{"compound": "La2RuAlO6", "space_group": "I4/m", "system": "+2.4% uniaxial deformation along [001]", "method": "PBE", "volume [Å^3/atom]": 12.0}
{"compound": "BiSbSTe2", "space_group": "Pm", "system": "+0.75% biaxial strain in the (001) plane", "method": "CHGNet 0.3.0 (machine-learned potential)", "remark": "doubtful: it relaxed to a cell whose proportions differ from the given one's by over 8%", "volume [Å^3/atom]": 36.2}
{"compound": "ZrSiC2", "space_group": "P3m1", "method": "PBEsol", "volume [Å^3/atom]": 13.2}
{"compound": "In2GaAlAs4", "space_group": "Cm", "method": "PBE", "volume [Å^3/atom]": 26.4}
{"compound": "güggenite (MgCu2O3)", "system": "(001)-plane biaxial strain: +1.5%", "method": "CHGNet 0.3.0 (machine-learned potential)", "volume [Å^3/atom]": 10.5, "expt.": "unstrained MgCu2O3 (Pmmn): volume 9.94 Å³/atom (diffraction)"}
{"compound": "Ti4CN3", "space_group": "Cmmm", "system": "(100)-plane biaxial strain: -1%", "method": "AM05", "volume [Å^3/atom]": 9.4}
{"compound": "TiNbS4", "space_group": "I41/a", "method": "PBEsol", "volume [Å^3/atom]": 18.3}
{"compound": "LaIn3", "space_group": "Pm-3m", "method": "MACE-MPA-0 (machine-learned potential)", "volume [Å^3/atom]": 27.5}
{"compound": "ScInAlN3", "space_group": "I4mm", "method": "PBEsol", "volume [Å^3/atom]": 10.9}
{"compound": "TaGe2", "space_group": "I4/mmm", "system": "pressure: 3 GPa", "method": "r²SCAN", "volume [Å^3/atom]": 15.8, "expt.": "TaGe2 (P6222) at ambient pressure: volume 15.79 Å³/atom (diffraction)"}
{"compound": "Ga2AlNSb2", "space_group": "I-4m2", "method": "PBE", "volume [Å^3/atom]": 22.9}
{"compound": "GaSnB2", "space_group": "R-3m", "system": "pressure: 7.5 GPa", "method": "PBE", "volume [Å^3/atom]": 12.9}
{"compound": "Cu", "space_group": "Fm-3m", "method": "GFN1-xTB (tight binding)", "volume [Å^3/atom]": 14.0, "expt.": "volume 11.81 Å³/atom (diffraction)"}
{"compound": "Sc2AlPAs2", "space_group": "P-6m2", "method": "PBEsol", "volume [Å^3/atom]": 26.3}
{"compound": "Ti3Zn", "space_group": "Pm-3m", "method": "r²SCAN", "volume [Å^3/atom]": 16.0}
{"compound": "Al3As2Sb", "space_group": "P3m1", "method": "SevenNet-l3i5 (machine-learned potential)", "volume [Å^3/atom]": 25.9}
{"compound": "Bi2MnAlO6", "space_group": "R3", "method": "PBEsol", "volume [Å^3/atom]": 11.6}
{"compound": "Heusler Co2MnGa", "system": "pressure: 12 GPa", "method": "PBE", "volume [Å^3/atom]": 11.1}
{"compound": "LiZr3Se6", "space_group": "P-3m1", "method": "PBE+D3(BJ)", "volume [Å^3/atom]": 22.2}
{"compound": "alpha-MoB2", "system": "(0001)-plane biaxial strain: -2%", "method": "r²SCAN", "volume [Å^3/atom]": 8.6, "expt.": "unstrained MoB2 (P6/mmm): volume 8.36 Å³/atom (diffraction)"}
{"compound": "LiTaS3", "space_group": "R3c", "method": "PBE", "volume [Å^3/atom]": 19.4}
{"compound": "CaSc2ZrO6", "space_group": "I-42m", "system": "pressure: 5 GPa", "method": "rigid-ion Morse (force field)", "volume [Å^3/atom]": 12.1}
{"compound": "pyrochlore Hg2Ni2OF6", "method": "PBE+U", "volume [Å^3/atom]": 13.2, "expt.": "volume 12.51 Å³/atom (diffraction)"}
{"compound": "B2 RuHf", "method": "PBEsol", "volume [Å^3/atom]": 16.5, "expt.": "volume 16.77 Å³/atom (diffraction)"}